[GGA-PBEsol] Ag₄SrPSb (R3m): formation energy = -0.29 eV atom⁻¹
[PET-OMAD-S (machine-learned potential)] HgZnCd₂Mg₂Te₆ (P1): formation energy = -0.48 eV atom⁻¹
[PBE+U] V₃Fe₄AgO₁₂ (C2/m): formation energy = -1.74 eV atom⁻¹
[r²SCAN] PbSi₄C₅ (R3m) (remark: doubtful: it includes the strain energy of another functional's geometry): formation energy = 0.18 eV atom⁻¹
[WC] Ga₂InLuO₆ (Cm) (remark: doubtful: it includes the strain energy of another functional's geometry): formation energy = -2.19 eV atom⁻¹
[RPBE] CrMoC2 (R-3m) (remark: doubtful: it includes the strain energy of another functional's geometry): formation energy = 0.10 eV atom⁻¹
[RPBE] ordered Sn₀.₅Si₀.₅C (P3m1) (remark: doubtful: it includes the strain energy of another functional's geometry): formation energy = 0.43 eV atom⁻¹
[DFT-LDA] GaAl2BAs4 (Cm) (remark: doubtful: it includes the strain energy of another functional's geometry): formation energy = -0.19 eV atom⁻¹
[r²SCAN] HfWO5 (Pm) (remark: doubtful: it includes the strain energy of another functional's geometry): formation energy = -2.84 eV atom⁻¹
[PET-OMAD-S (machine-learned potential)] PbPtSeTe (P4/mmm): formation energy = -0.07 eV atom⁻¹
[PET-OMat-S (machine-learned potential)] MnCoFe₂ (P2/m): formation energy = 0.05 eV atom⁻¹
[RPBE] CdNiPCl (I-4m2): formation energy = -0.03 eV atom⁻¹
[DFT-LDA] VWNb₂S₈ (P3m1) (remark: doubtful: it includes the strain energy of another functional's geometry): formation energy = -1.12 eV atom⁻¹
[GGA-PBE] Sn₂Ba₂O₅S (Pmmm): formation energy = -1.82 eV atom⁻¹
[r²SCAN] Hf₂WNbO₈ (Pm) (remark: doubtful: it includes the strain energy of another functional's geometry): formation energy = -3.01 eV atom⁻¹
[MACE-MPA-0 (machine-learned potential)] FePtNi2 (P2/m): formation energy = -0.14 eV atom⁻¹
[PW91] TlTe (I4/mcm) (remark: doubtful: it includes the strain energy of another functional's geometry): formation energy = -0.23 eV atom⁻¹; vs lab value: formation enthalpy -45 kJ/mol (at 298 K, by electromotive force measurements)
[PBE+D3(BJ)] ordered Sn₀.₅Si₀.₅O₂ (C222₁) (remark: doubtful: it includes the strain energy of another functional's geometry): formation energy = -2.08 eV atom⁻¹
[r2SCAN+rVV10] wurtzite AlN: formation energy = -1.68 eV atom⁻¹; vs lab value: formation enthalpy -80 kcal/mol (291 K)
[PET-OMat-S (machine-learned potential)] MoCoSi (F-43m): formation energy = -0.20 eV atom⁻¹
[GGA-PBE] RuZrSr₂O₆ (C2/m): formation energy = -2.57 eV atom⁻¹
[DFT-LDA] WSSe (R3m) (remark: doubtful: it includes the strain energy of another functional's geometry): formation energy = -0.81 eV atom⁻¹
[GGA-PBEsol] HfN (P-6m2): formation energy = -1.57 eV atom⁻¹; vs lab value: HfN (Fm-3m): formation enthalpy -374 kJ/mol, or -1.938 eV/atom (298 K)
[r²SCAN] Ti3CoPd2Ge3 (Amm2) (remark: doubtful: it includes the strain energy of another functional's geometry): formation energy = -0.65 eV atom⁻¹
[MACE-MPA-0 (machine-learned potential)] Al₂Ga₂Sr (Imm2): formation energy = -0.34 eV atom⁻¹
[PET-OMat-S (machine-learned potential)] Pb₃Mg (P-6m2): formation energy = 0.01 eV atom⁻¹
[DFT-LDA] Co₂IrSi₆ (P-3m1) (remark: doubtful: it includes the strain energy of another functional's geometry): formation energy = -0.57 eV atom⁻¹
[MACE-MPA-0 (machine-learned potential)] Mn2GaAlPb2 (P4mm): formation energy = 0.10 eV atom⁻¹
[SevenNet-0 (machine-learned potential)] HgSbSe₂ (P3m1): formation energy = -0.10 eV atom⁻¹
[GGA-PBEsol] Al₄CuCdO₈ (F-43m): formation energy = -2.43 eV atom⁻¹
[PET-OMAD-S (machine-learned potential)] WS₂, sheet: formation energy = -0.72 eV atom⁻¹
[DFT-LDA] Mo3SnS5Se3 (P3m1) (remark: doubtful: it includes the strain energy of another functional's geometry): formation energy = -0.69 eV atom⁻¹